Computed values

AgAl (R-3m), neutral Ag vacancy, 32-site supercell, μ_Al at the Al-rich limit by LDA+SOC (remark: doubtful: it includes the strain energy of another functional's geometry) -> defect formation energy 0.89 eV
CdHgSeTe (P3m1) by Stillinger-Weber (force field) (remark: without LO-TO splitting) -> highest phonon wavenumber at q = 0 (without LO–TO splitting) 240 cm-1
HfTiCSi (Pmc21) by DFT (PBE) -> cell parameter a 3.327 Å, b-axis lattice constant 4.806 Å, c lattice constant 6.627 Å
Sc2BC2 (I4/mmm), Sc-site Zr, 1/10 substitution by DFT (PBEsol) -> density of states N(E) averaged over approximately EF ± 0.4 eV 0.338 states/eV per atom
KSbO2 (C2/c), (001) surface plane, slab thickness = 6.9 Å by DFT (PBEsol) -> mean nearest-neighbour (NN) spacing 2.145 Å, slab thickness d between the centres of the outermost atoms 5.161 Å, shortest nearest-neighbor distance 1.897 Å
GaAlPSb (P3m1), (11-20) surface, 4.1 Å film by HSE06 hybrid DFT -> CBM depth below vacuum 3.62 eV
AgCu3O2 (R-3m), (0001) surface plane, slab thickness = 12.5 Å by DFT-LDA (remark: doubtful: it includes the strain energy of another functional's geometry) -> specific surface energy 0.53 J m-2
In2GaAlAs4 (Pmm2), neutral As antisite on the In site, 32 atoms per supercell by DFT (PBE) -> average outward relaxation of the first-neighbor shell around the defect -0.012 Å, largest host-atom relaxation distance 0.039 Å
Al3AsSb2 (Cm), neutral Al antisite on the As site, 30 atoms per supercell, pure elements as reference by r2SCAN meta-GGA (remark: doubtful: it includes the strain energy of another functional's geometry) -> defect formation energy 3.46 eV
Zn2PI (P3m1), (11-20) surface plane, slab thickness = 4.0 Å by revPBE+D3 (remark: doubtful: it includes the strain energy of another functional's geometry) -> specific surface energy 0.49 J m-2
RuCoPtNi (P4mm) by DFT (PBEsol) -> density of states N(E) averaged over approximately EF ± 0.2 eV 1.242 states/eV per atom, Fermi-surface average of vF 2.880 10⁵ m/s, spin polarisation of the electronic states near the Fermi level -26.33 %, maximum site-projected spin moment 1.062 μB
Zr3CN (R-3), (0001) surface plane, slab thickness = 15.8 Å by DFT (PBEsol) -> mean nearest-neighbour (NN) spacing 2.210 Å, slab thickness d between the centres of the outermost atoms 14.23 Å, shortest nearest-neighbor distance 2.081 Å
ScAlN2 (P3m1), (11-20) surface plane, slab thickness = 10.0 Å by HSE06 hybrid DFT -> CBM depth below vacuum 1.77 eV
W3Ge2Si4 (C2/m), (100) surface plane, slab thickness = 11.8 Å by DFT-LDA -> specific surface energy 2.60 J m-2
PtSSe (P3m1), Pt-site Al (next to 6 Se), 1/8 substitution by PBE+D3(BJ) -> theoretical HOMO-LUMO energy gap ΔEHL 0.000 eV, theoretical width of the largest electronic gap close to EF 0.204 eV
TiRuO4 (P-421m), (100) surface plane, slab thickness = 9.3 Å by DFT (PBE) -> density of states N(E) averaged over approximately EF ± 0.2 eV 0.696 states/eV per atom
BiSbTe3 (R-3m), two-dimensional crystal, 1-layer by PBE+D3(BJ) -> ionization potential 5.09 eV
Nb2S3Te (Pmn21), neutral H interstitial, 24-atom cell, from the pure elements by r2SCAN meta-GGA (remark: doubtful: it includes the strain energy of another functional's geometry) -> defect formation energy -0.40 eV
MgPbO2 (P4mm), two-dimensional crystal, 4 monolayers by rev-vdW-DF2 (remark: doubtful) -> ionization potential 4.36 eV
Pt, (111) surface plane, slab thickness = 6.9 Å by DFT (PBE) -> density of states N(E) averaged over approximately EF ± 0.2 eV 2.256 states/eV per atom
NbSnSe3S (Pm) by DFT-LDA -> density of states N(E) averaged over approximately EF ± 0.4 eV 0.382 states/eV per atom
Mg3Sb2 (P-3m1), neutral Mg vacancy (7-fold site), 30-atom cell, Mg-rich by DFT (PBEsol) -> defect formation energy 1.84 eV
Ru2CoNiAl4 (R-3m), neutral Ni antisite on the Co site, 32 atoms per supercell, pure elements as reference by PET-OMat-S (machine-learned potential) -> defect formation energy -0.13 eV
TaNbP2 (Pc) by DFT (PBEsol) -> volume per atom 15.5 Å³ per atom
r-BN (R3m), sheet, 4 layers by HSE06@PBE -> theoretical electronic band gap 5.37 eV [expt.: BN (R3m): optical gap = 6.15 eV (film, 1 layer, 4 K, deep-UV reflectance contrast)]
Pd5Cu2 (C2/m), (100) surface plane, slab thickness = 10.9 Å by DFT-LDA -> E_vac − EF 5.24 eV
beta-Sn3N4 (P63/m), (0001) surface, 8.7 Å film by PET-OMAD-S+D3(BJ) (machine-learned potential) -> specific surface energy 1.95 J m-2
Cd2ZnS3 (P3m1), (11-20) surface plane, slab thickness = 6.1 Å by PBE+D3(BJ) (remark: doubtful: it includes the strain energy of another functional's geometry) -> specific surface energy 0.57 J m-2
Al3Ga3As4Sb2 (Cm), (010) surface, 18.8 Å film by RPBE -> CBM depth below vacuum 3.95 eV
Cs4PdNiSb4 (C2/m), (010) surface plane, slab thickness = 11.3 Å by DFT (PBEsol) -> mean nearest-neighbour (NN) spacing 2.932 Å, shortest nearest-neighbor distance 2.501 Å
BaHfSbBi (R3m) by PET-OMat-S (machine-learned potential) -> Voigt–Reuss–Hill shear modulus 24.12 GPa, aggregate Young's modulus Y (VRH) 61.69 GPa, c11 73.81 GPa, c12 22.30 GPa, c13 38.53 GPa, c33 76.11 GPa
AuAlTe2 (P3m1) by DFT (PBEsol) -> cell parameter a 4.428 Å, c lattice constant 7.122 Å, crystallographic density Dx 6.581 g/cm3, mean nearest-neighbour (NN) spacing 2.643 Å, shortest nearest-neighbor distance 2.582 Å